Computed values

compound  symmetry  case  theory  remark  result  observed
ScPt2Zn2  P4/mmm  -  PBEsol  -  lowest zone-center optical phonon frequency (negative if imaginary) 70.96 1/cm  -
GeH3Cl  Cmc21  at 4 GPa  MGGAC  doubtful  harmonic mean of the directional hole effective masses 1.052 m_e  -
C4H5BrClN3  P-1  -  PET-OMAD-S+D3(BJ) (machine-learned potential)  -  average volume per atom 11.2 Å^3/atom  volume 11.97 Å³/atom (158 K, diffraction)
Sn3CuNi2  R-3c  on the lattice of Sn3CuAg2  r2SCAN  -  bulk modulus B_0 29 GPa  -
CaPtGe2  R-3m  -  vdW-DF3-opt1  -  ΔH_f -0.71 eV/atom  -
Fe3CoMn2  C2/m  -  PBEsol  doubtful  net magnetic moment μ 0.17 μB/atom  -
YTeS  Cm  -  PBEsol  doubtful  ε_s 23.7  -
ZnGa2Se4  Fd-3m  -  PBEsol  -  average electron effective mass 0.04 m_e  -
Pb2AlNbO6  Fm-3m  -  HSE06  -  average volume per atom 12.0 Å^3/atom  -
CdSnGeO5  C2/c  -  r2SCAN  -  cell parameter a 6.804 angstrom; b-axis length 8.968 angstrom; unit-cell parameter c 7.352 angstrom; crystallographic density D_x 6.218 g/cm3; average distance from each atom to its closest neighbor 1.873 angstrom; lattice parameter β (conventional cell) 114.0 °  -
RbRuO3  P21/c  using the KRuO3 cell parameters  PBEsol  doubtful  net magnetic moment μ 0.20 μB/atom  -
6H-silicon carbide  -  +2.25% shear deformation between [1-100] and [11-20]  WC  -  calculated minimum direct energy gap 2.992 eV  unstrained SiC (3C, F-43m): smallest direct gap 6.0 eV (298 K)
InSbTe2  P4/mmm  -  MACE-MPA-0 (machine-learned potential)  without LO-TO splitting  top zone-centre optical mode 94 1/cm  -
Ti8Co6PdPt  P2/m  -  PBEsol  doubtful  ΔH_f -0.45 eV/atom  -
In4Al3Sb2As5  R3m  -  HSE06  doubtful: it includes the strain energy of another functional's geometry  ΔH_f -0.37 eV/atom  -
BeMnSe2  I-42d  -  PBEsol  -  ΔH_f -0.54 eV/atom  -